Simulation summary

Formula  Symmetry  System  Theory  Remark  Result  measured
CuAuCs<sub>2</sub>O<sub>2</sub>  C2/m  -  PBE  -  formation energy -0.97 eV per atom  -
ordered Ge<sub>0.5</sub>Sn<sub>0.5</sub>SSe  P3m1  -  r2SCAN  doubtful: it includes the strain energy of another functional's geometry  formation energy -0.30 eV per atom  -
MgCd<sub>2</sub>Te<sub>3</sub>  I-4m2  -  PBE  -  elastic constant C33 45.19 GPa; elastic constant C44 18.31 GPa; Poisson's ratio (Hill average) 0.332; longitudinal speed of sound in a polycrystal 3.276 km/s; transverse speed of sound in a polycrystal 1.642 km/s; elastic Debye temperature 167.1 K  -
Na2TaNbO6  R3  -  PBE  -  lattice constant a 5.544 Å; lattice constant c 13.82 Å; density 5.628 g/cm³; mean distance to the nearest neighbour 2.026 Å  -
ordered In<sub>0.5</sub>Ga<sub>0.5</sub>N  P3m1  -2.4% (0001) biaxial strain  MACE-MPA-0 (machine-learned potential)  -  energy relative to the unstrained cell 12.57 meV/atom; mean in-plane stress, positive in tension -6.335 GPa  -
Hf<sub>4</sub>CNS<sub>2</sub>  P312  -  PBE  -  volume 14.7 Å³ per atom  -
SnPtS4  P2/m  -  GW (G0W0 from PBE)  -  calculated band gap 1.39 eV  -
WRuCN  P-6m2  at 3 GPa  PBEsol  -  volume 9.9 Å³ per atom  -
InY<sub>4</sub>N<sub>5</sub>  R-3m  -  PBEsol  -  mean electron effective mass 0.30 electron masses  -
Cd3Zn4O7  Imm2  -  PBEsol  -  volume 13.5 Å³ per atom  -
FeSi  P63/mmc  -  RPBE  -  density of states within about 0.2 eV of the Fermi level 0.996 states/eV per atom; mean Fermi velocity 2.842 10⁵ m/s; spin polarisation near the Fermi level -53.76 %; largest spin moment on one atom 1.752 μB; energy relative to the P213 structure 695.9 meV/atom  -
CoCO3  R-3c  +3% uniaxial strain along [0001]  CHGNet 0.3.0 (machine-learned potential)  -  volume 9.9 Å³ per atom  unstrained CoCO3 (R-3c): volume 9.39 Å³/atom (diffraction)